Calculated properties

Compound & Symmetry & Case & Method & Remark & Calculated energy gap [eV] & experiment \\
\hline
SbP$_3$Se$_6$ & No. 11 & - & evGW@r2SCAN & - & 0.68 & - \\
C22H14N2 & P21/c & at 2 GPa & non-SCC DFTB+LJ (tight binding) & - & 2.50 & - \\
Mo$_3$S$_2$Te$_4$ & No. 156 & on the lattice of Sn3S2Te4 & PBEsol+DMFT & - & 0.00 & - \\
YScZr6Cu4 & Amm2 & - & HSE06 & - & 0.00 & - \\
Mg$_2$HgZn$_2$Te$_5$ & No. 119 & - & HSE06 & - & 1.78 & - \\
LiZrPtGa & No. 216 & - & PBEsol & - & 1.41 & - \\
Ti8SnGeN4O2 & Imm2 & -3.6% biaxial strain in the (001) plane, other dimensions held & HSE06 & - & 0.00 & - \\
WTi$_2$IrO$_8$ & No. 35 & at 20 GPa & PBEsol & - & 0.00 & - \\
germanium phosphide & No. 164 & on the lattice of SiP & LDA & - & 0.00 & unstrained GeP (C2/m): band gap = 0.9 eV \\
ordered Ta$_{1.5}$Nb$_{0.5}$Mo & No. 139 & -0.5% biaxial strain in the (001) plane & r2SCAN & - & 0.00 & - \\
Ga$_2$Si$_2$O$_7$ & No. 12 & - & HSE06 & - & 5.69 & - \\
Mn2NiMoO6 & R3 & at 8 GPa & PBEsol & doubtful: it relaxed to a cell whose proportions differ from the given one's by over 8% & 0.00 & - \\
K$_2$CdSiTe$_4$ & No. 121 & I-42m order with 33% unlike pairs & AM05 & - & 0.22 & - \\
WC-type ruthenium monoboride & - & at 4.5 GPa & HSE12s & - & 0.00 & - \\
CsUO$_3$Br & No. 11 & +3% uniaxial strain along [010], other dimensions held & r2SCAN & - & 2.06 & - \\
IrO2 & P42/mnm & +2.25% shear strain between [100] and [001] & r2SCAN & - & 0.00 & unstrained IrO2 (rutile, P42/mnm): band gap = 0 eV (metallic, no gap) \\
Zr$_2$Ta$_2$NbCo & No. 12 & - & HSE06 & - & 0.00 & - \\
Na$_2$HgGeS$_4$ & No. 121 & - & GW (G₀W₀@HSE06) & - & 3.01 & - \\
wolframite-type gallium tantalate & - & - & vdW-DF-cx & - & 3.56 & band gap = 4.61 eV (powder, diffuse reflectance) \\
Cs$_2$ZrClBr$_5$ & No. 107 & - & HSE06 & - & 3.93 & - \\
NbPdNi$_2$Si$_4$ & No. 6 & on the lattice of HfPdNi2Si4 & r2SCAN & - & 0.00 & - \\
Y2CuO4 & I4/mmm & on the lattice of Ce2CuO4 & r2SCAN & - & 0.00 & - \\
V$_5$Te$_8$ & No. 12 & - & PBEsol & - & 0.00 & - \\
Ti$_8$FeCo$_3$In$_4$ & No. 1 & at 12 GPa & optB88-vdW & - & 0.00 & - \\
platinum & No. 166 & - & optB86b-vdW & - & 0.00 & Pt (phase not stated): band gap = 0 eV (a metal, no gap) \\
C$_{10}$H$_{12}$N$_2$O$_8$S$_2$ & No. 2 & -2% biaxial strain in the (001) plane & HSE06+D3 & - & 5.10 & - \\
ordered HfS$_{1.5}$Se$_{0.5}$ & No. 12 & - & vdW-DF2 & - & 0.68 & - \\
CuInGa$_4$Se$_8$ & No. 111 & - & PBEsol0 & - & 1.91 & - \\
TiNAt & No. 59 & on the lattice of HfNAt & B3PW91 & - & 0.53 & - \\
Mn$_3$Ge & No. 221 & +3% uniaxial strain along [001] & r2SCAN & - & 0.00 & unstrained Mn3Ge (phase not stated): band gap = 0 eV (a metal, no gap) \\
C$_7$H$_{10}$O$_5$ & No. 1 & - & HSE06 & - & 6.63 & - \\
Rh6Pt & C2/m & +1.6% uniaxial strain along [010] & PBEsol & - & 0.00 & - \\